{"formula": "NaInGeTe4", "sg": "I-4", "xc": "an independent-particle absorption spectrum (r²SCAN+rVV10, shifted to HSE06's gap)", "birefringence at 589 nm": 0.157, "index of refraction n for 589 nm light": 3.33, "calculated optical absorption edge minus bandgap [eV]": 0.66}
{"formula": "α-AlF3", "sg": "R-3c", "xc": "hybrid DFT (HSE06)", "calculated bandgap [eV]": 10.73, "observed": "band gap = 11.0 eV (approximate value)"}
{"formula": "Na2PdSb", "sg": "F-43m", "xc": "isotropic Eliashberg theory in PBEsol", "T_c (isotropic Migdal–Eliashberg) [K]": 1.8}
{"formula": "Sb2Se2ICl", "sg": "Pmn21", "xc": "r²SCAN+rVV10", "heat of formation [eV/atom]": -0.50}
{"formula": "LiBF4", "sg": "Cmcm", "xc": "r²SCAN+rVV10", "average volume per atom [Å3/atom]": 9.7, "observed": "LiBF4 (P3121): volume = 12.67 Å³/atom (200 K, diffraction)"}
{"formula": "Sr2NiZrO6", "sg": "R-3", "xc": "hybrid DFT (HSE06)", "calculated bandgap [eV]": 2.29}
{"formula": "1T-NbTe2", "sg": "P-3m1", "xc": "vdW-DF3-opt2", "average volume per atom [Å3/atom]": 26.3, "observed": "NbTe2 (C2/m): volume = 26.20 Å³/atom (diffraction)"}
{"formula": "YbNiH3", "sg": "Pm-3m", "case": "wavelength: 633, thickness: 10", "xc": "DFT (r2SCAN)", "smallest eigenvalue of the plasma frequency tensor [eV]": 3.90, "E_p,mid/E_p,max of the three principal plasma energies": 1, "photon-energy span of the optically clear window above the lowest-lying plasmon mode [eV]": 0.02, "R(633 nm) [%]": 22, "plasmonic FOM (−Re ε/Im ε) at 633 nm": 0.00, "CIE 1976 lightness (L*)": 61}
{"formula": "BaRu2Sb2", "sg": "I4/mmm", "xc": "r²SCAN+rVV10", "heat of formation [eV/atom]": -0.52}
{"formula": "LiBeAlF6", "sg": "P1", "xc": "DFT (r2SCAN)", "total (electronic + ionic) dielectric constant": 3.9}
{"formula": "Na3VO3S", "sg": "R3c", "xc": "r²SCAN+rVV10", "mass density [g/cm^3]": 2.66, "energy above the lowest-energy combination of other phases [meV/atom]": -12, "E_coh per atom [eV/atom]": 4.61}
{"formula": "RbBr3", "sg": "R-3m", "xc": "r²SCAN with independent particles and HSE06's gap", "ε_∞ (IPA)": 4.09, "polarization-dependent absorption edge shift [eV]": 0.00, "theoretical maximum solar cell efficiency for a film 500 nm thick [%]": 1.8, "α(589 nm) [per μm]": 0.00}
{"formula": "Bi2Pt2O7 pyrochlore", "xc": "DFT (PBEsol)", "magnetic moment per atom [Bohr magnetons per atom]": 0.00}
{"formula": "LiCaCuSi2", "sg": "I-4m2", "xc": "DFT (r2SCAN)", "mass density [g/cm^3]": 3.26, "energy above the lowest-energy combination of other phases [meV/atom]": 75, "E_coh per atom [eV/atom]": 3.76, "N(E_F) [per eV per atom]": 0.31}
{"formula": "scheelite-type KReO4", "xc": "DFT (r2SCAN)", "average volume per atom [Å3/atom]": 16.9, "observed": "volume = 16.92 Å³/atom (diffraction)"}
{"formula": "LiAu3S2", "sg": "Cccm", "xc": "r²SCAN+rVV10", "magnetic moment per atom [Bohr magnetons per atom]": 0.00}